{"formula": "Zr2N2O", "sg": "#139", "case": "ε_biax = +1.6% in the (001) plane, all other strains zero", "xc": "r²SCAN0", "theoretical E_g [eV]": 3.66}
{"formula": "ordered Al0.25In0.25Ga0.5As0.75Sb0.25", "sg": "#38", "xc": "HSE06", "theoretical E_g [eV]": 0.32}
{"formula": "Ba2MgSe2Cl2", "sg": "#139", "case": "lattice fixed to that of Ba2MgS2Cl2", "xc": "TASK", "theoretical E_g [eV]": 3.28}
{"formula": "Al5PBi2Sb2", "sg": "#160", "case": "+1.6% biaxial strain parallel to (0001)", "xc": "SCAN", "remark": "doubtful: the gap is so narrow that the bands may be crossed or inverted", "theoretical E_g [eV]": 0.06}
{"formula": "GdYBi", "sg": "I4/mmm", "xc": "HISS", "theoretical E_g [eV]": 0.00}
{"formula": "Mg2CdZn3O6", "sg": "#156", "case": "-0.8% biaxial strain parallel to (10-10)", "xc": "HSE06", "theoretical E_g [eV]": 3.03}
{"formula": "BiSAt", "sg": "#11", "xc": "HSE03", "theoretical E_g [eV]": 1.90}
{"formula": "pyrite-type SiN2", "case": "uniaxial strain ∥ [110]: +0.5%", "xc": "mTASK", "theoretical E_g [eV]": 6.57}
{"formula": "YScNi2Al4", "sg": "#38", "xc": "HISS+SOC", "theoretical E_g [eV]": 0.00}
{"formula": "calcium ferrite-type strontium indate", "case": "+1.6% biaxial strain parallel to (001)", "xc": "PBE0", "theoretical E_g [eV]": 4.02, "measured": "unstrained SrIn2O4 (orthorhombic, Pnma): band gap = 3.67 eV (powder, diffuse reflectance)"}
{"formula": "Fe3Ge", "sg": "#225", "case": "uniaxial strain ∥ [111]: -2.4%", "xc": "HSE06", "theoretical E_g [eV]": 0.00}
{"formula": "ordered RbLiSe0.5Te0.5", "sg": "#99", "case": "lattice fixed to that of K2Li2SeTe", "xc": "HSE06", "theoretical E_g [eV]": 3.36}
{"formula": "CaZn", "sg": "#221", "xc": "HISS", "theoretical E_g [eV]": 0.00}
{"formula": "Ga2AlP2As", "sg": "#119", "case": "at 1 GPa", "xc": "PBEsol", "theoretical E_g [eV]": 1.32}
{"formula": "SrTiPt2", "sg": "#65", "xc": "OFR2", "theoretical E_g [eV]": 0.00}
{"formula": "ordered Ba0.25Sr0.5Ca0.25Se", "sg": "#10", "case": "uniaxial strain ∥ [100]: -3%", "xc": "AM05", "theoretical E_g [eV]": 1.87}
{"formula": "ordered InP0.6As0.4", "sg": "#160", "xc": "PBEsol", "remark": "doubtful: the gap is so narrow that the bands may be crossed or inverted", "theoretical E_g [eV]": 0.09, "measured": "InP0.6As0.4 (alloy, F-43m): band gap = 0.93 eV (film, 4 K, photoluminescence)"}
{"formula": "LiN3", "sg": "R-3m", "xc": "DD-PBE0", "theoretical E_g [eV]": 6.79}
{"formula": "VCu3", "sg": "P4/mmm", "xc": "HSE06", "theoretical E_g [eV]": 0.00}
{"formula": "LiScRhSb", "sg": "F-43m", "xc": "DD-r²SCANH", "theoretical E_g [eV]": 1.20}
{"formula": "TiNi4", "sg": "#87", "xc": "HISS", "theoretical E_g [eV]": 0.00}
{"formula": "Mg2HfO4", "sg": "#12", "case": "ε_biax = -2.25% in the (100) plane, all other strains zero", "xc": "HSE06", "theoretical E_g [eV]": 5.71}
{"formula": "TiGeSi", "sg": "#123", "xc": "HSE06", "theoretical E_g [eV]": 0.00}
{"formula": "ZnTiF6", "sg": "C2/m", "xc": "DD-RSH-CAM", "theoretical E_g [eV]": 11.17}
{"formula": "fluorine", "sg": "#64", "case": "at 1 GPa", "xc": "rVV10", "theoretical E_g [eV]": 2.30}
{"formula": "aluminum tetraoxycarbide", "sg": "#36", "case": "uniaxial strain ∥ [001]: +1.5%", "xc": "PBEsol+D3", "theoretical E_g [eV]": 3.74}
{"formula": "ordered CaTe0.6S0.2Se0.2", "sg": "#8", "case": "lattice fixed to that of Sr5Te3SSe", "xc": "optB88-vdW", "theoretical E_g [eV]": 1.89}
{"formula": "monoclinic HfO2", "sg": "P21/c", "case": "-3.6% uniaxial strain along [100], other dimensions held", "xc": "PBE0", "theoretical E_g [eV]": 6.44, "measured": "unstrained HfO2 (P21/c): band gap = 5.9 eV"}
{"formula": "MoGe", "sg": "#221", "case": "lattice fixed to that of MoSi", "xc": "HSE06", "theoretical E_g [eV]": 0.00}
{"formula": "YZrTaO6", "sg": "P42nm", "case": "on the lattice of ScZrTaO6", "xc": "HSE06", "theoretical E_g [eV]": 5.18}
{"formula": "KMgAuSe2", "sg": "P2/c", "xc": "MS1", "theoretical E_g [eV]": 2.56}
{"formula": "CuSi2P3", "sg": "#44", "case": "at 6 GPa", "xc": "HSE06", "theoretical E_g [eV]": 0.20}